First-principles data

Task: estimate the AM05 result for CsNa2CuO2 [I4/mmm] (remark: doubtful).
Answer: harmonic average of the effective mass of holes over crystal directions 2.747 m_e

Q: What does HSE give for Bi2AsSe2 [C2/m]?
A: The calculated Eg is 0.4 eV.

Task: estimate the MACE-MPA-0 (machine-learned potential) result for AuAg2In [I4/mmm].
Answer: Voigt–Reuss–Hill shear modulus 19.25 GPa, Hill Young's modulus EH 53.72 GPa, second-order elastic constant C11 101.3 GPa, second-order elastic constant C12 85.53 GPa, second-order elastic constant C13 71.97 GPa and second-order elastic constant C33 109.9 GPa

Q: What does LDA give for Co2N [Pnnm] ((001) biaxial strain, ε = +1.6%)?
A: The volume is 9 Å³/atom.
Measurements on unstrained Co2N (Pnnm) find a volume of 9.52 Å³/atom (diffraction).

Q: What does GGA-PBEsol give for Sc2In2BN5 [R3m] (remark: without LO-TO splitting)?
A: The ω_max(Γ) is 692 cm^-1.

Task: estimate the WC result for zinc-blende BeS ((111) biaxial strain, ε = +1%).
Answer: volume 15 Å³/atom

Task: estimate the N12 result for YIn2Ga2 [I4/mmm].
Answer: volume 23 Å³/atom

Q: What does r²SCAN+D3(BJ) give for 3R-MoSe2 [R3m] (-2.4% [0001] uniaxial strain)?
A: The calculated smallest direct gap is 1.536 eV.
Measurements on unstrained MoSe2 (P63/mmc) find a smallest direct gap of 1.47 eV (single crystal, optical absorption).

Q: What does GGA-PBEsol give for CaMg5P4 [P-3m1] ((0001) biaxial strain, ε = +0.8%)?
A: The calculated smallest direct gap is 1.827 eV.

Q: What does SevenNet-0 (machine-learned potential) give for HfTi2IrAu2Al3 [Amm2]?
A: The lowest optical phonon frequency at Γ (imaginary shown as negative) is 57.87 cm^-1.

Task: estimate the HSE06+D3 result for H [P6_3/mmc] (at a pressure of 2 GPa) (remark: doubtful: two programs disagree under rVV10).
Answer: calculated Eg 8.8 eV
Measurements on H2 (solid, P63/mmc) at ambient pressure find a band gap of 15.0 eV (solid molecular hydrogen).

Q: What does r²SCAN give for NbW2 [C2/m]?
A: The volume is 16 Å³/atom.